DFT results

Crystal  Symmetry  System  Method  Remark  Static dielectric constant  experimental value
Cs5AuO2Te  P4/mmm  -  GGA-PBEsol  doubtful  10.9  -
γ-Mg2GeO4  -  same cell size and shape as Mg2SiO4  GGA-PBEsol  -  7.6  -
MgZn3Te4  P3m1  -  GGA-PBEsol  doubtful  10.5  -
Yb4P2O  I4/mmm, tetragonal  -  GGA-PBEsol  doubtful  33.7  -
Al2Ga3InN6  C222, orthorhombic  biaxially strained by -1% in the (001) plane  GGA-PBEsol  -  10.2  -
C2N2O6Se2  C2/c  -  r2SCAN+D3(BJ)-ATM  -  4.3  -
KH2PO3Te  Cm, monoclinic  -  GGA-PBEsol  -  7.3  -
H-type La2Si2O7  P-1  -  r²SCAN  -  14.0  -
PtCs2F6  P-3m1, trigonal  -  GGA-PBEsol  -  6.4  -
ZnSe  P6_3mc, hexagonal  uniaxial [11-20] strain of -2.4%, laterally clamped  GGA-PBEsol  doubtful  9.9  unstrained ZnSe (F-43m): static permittivity = 9.12 (300 K)
CsBiSSe  R3m  -  GGA-PBEsol  -  33.6  -
GaKFr2Cl6  Fm-3m, cubic  -  GGA-PBEsol  -  8.3  -
cubic ZrBaO3  Pm-3m, cubic  -  r²SCAN  -  54.1  static permittivity = 43 (ceramic, at 1 MHz)
LiAgMoO4  I-4  -  GGA-PBEsol  -  6.4  -
Ca2Sr2Sb2S  I4/mmm, tetragonal  -  GGA-PBEsol  doubtful  33.3  -
NbGaBa2O6  Fm-3m, cubic  -  GGA-PBEsol  -  31.2  -